First-principles data

| crystal | space group | method | remark | bulk modulus K [GPa] | lab value |
|---|---|---|---|---|---|
| CMn2 | P-3m1, no. 164 | SevenNet-0 (machine-learned potential) | - | 244 | - |
| IrRh3 | Pm-3m, no. 221 | DFT-PBEsol | - | 316 | - |
| Rh6AgAuZn4 | I4/mmm | PET-OMat-S (machine-learned potential) | - | 161 | - |
| Mn3Ge | Pm-3m, no. 221 | DFT (LDA) | - | 233 | Mn3Ge (hexagonal kagome, antiferromagnetic, P63/mmc): bulk modulus 65.9 GPa (single crystal, 300 K, resonant ultrasound spectroscopy) |
| γ-molybdenum monocarbide | P-6m2, no. 187 | MACE-MPA-0 (machine-learned potential) | - | 366 | - |
| Sn2S3Te | P3m1, no. 156 | rVV10 | - | 31 | - |
| CdZn3S4 | P-4m2 | Stillinger-Weber (force field) | - | 75 | - |
| TiCo6Pt5 | Cmmm, no. 65 | EAM (force field) | - | 224 | - |
| KInSe2 | R-3m, no. 166 | DFT-r2SCAN | - | 41 | - |
| Ce2AgAuSi2 | P3m1 | MACE-MPA-0 (machine-learned potential) | - | 69 | - |
| NbCo6Ti5 | Cmmm, no. 65 | DFT-r2SCAN | doubtful | 167 | - |
| Nb7Co | Pm-3, no. 200 | MACE-MPA-0 (machine-learned potential) | - | 167 | - |